Mg3Pt [P63cm, hexagonal]
functional: r²SCAN
formation energy: -0.62 eV atom⁻¹
experiment: formation enthalpy = -215.6 kJ/mol, or -0.5586 eV/atom (powder, 298 K, solution calorimetry)

Ce4Sb3 [I-43d, cubic]
functional: r²SCAN
remark: the magnetic order is undecided
max. atomic moment: 1.33 μ_B
μ_0M_s: 0.36 T
magnitude of the spin polarisation of the Fermi-level density of states: 81 %
experiment: ordered moment = 1.24 μB (for Ce, roughly, at 2 K, by neutron diffraction)

Ca2Au5Zn5 [Pmmm, orthorhombic], (012)-oriented surface
functional: r²SCAN
workfunction: 3.49 eV

Ni3SiB [C2/m, monoclinic], (100)-oriented surface, NM calculation
functional: r²SCAN
γ_surf: 1.92 J/m²

Co2AlSi2 [P-3m1, trigonal], P_i defect
functional: r²SCAN
remark: with one Al atom pushed out of its site, with the framework broken
interstitial phosphorus binding energy: -1.11 eV

NpGaGe2 [P4/mmm, tetragonal]
functional: the free ion's multiplets
effective magnetic moment of the free f ion at 300 K: 2.9 μ_B

Ti4AgIn [Cmmm, orthorhombic]
functional: r²SCAN
surface energy γ of the lowest-energy face in its most stable termination: 1.01 J/m²
work function ϕ of the energetically favoured termination of the easiest-to-form crystal face: 3.53 eV

Y2AsS [Pnma, orthorhombic]
functional: r²SCAN
mass per unit volume: 4.98 g/cm^3
ΔE vs. competing phases: 106 meV/atom
cohesive energy (E_coh): 5.48 eV atom⁻¹
DOS at the Fermi level: 0.39 per eV per atom

Ba7AlTa16O48 [P1]
functional: GGA-PBEsol
mass per unit volume: 7.09 g/cm^3
ΔE vs. competing phases: 55 meV/atom

TaVC [P3m1], (0001) surface
functional: r2SCAN+rVV10
γ_surf: 3.18 J/m²

ZrMoSb4 [Cm, monoclinic]
functional: r²SCAN
mass per unit volume: 7.97 g/cm^3
ΔE vs. competing phases: 18 meV/atom
cohesive energy (E_coh): 3.88 eV atom⁻¹
DOS at the Fermi level: 0.07 per eV per atom

Cd4TeSe2S [I-42m], against: CdS
functional: G0W0 from r2SCAN
calculated fundamental band gap from G₀W₀: 1.77 eV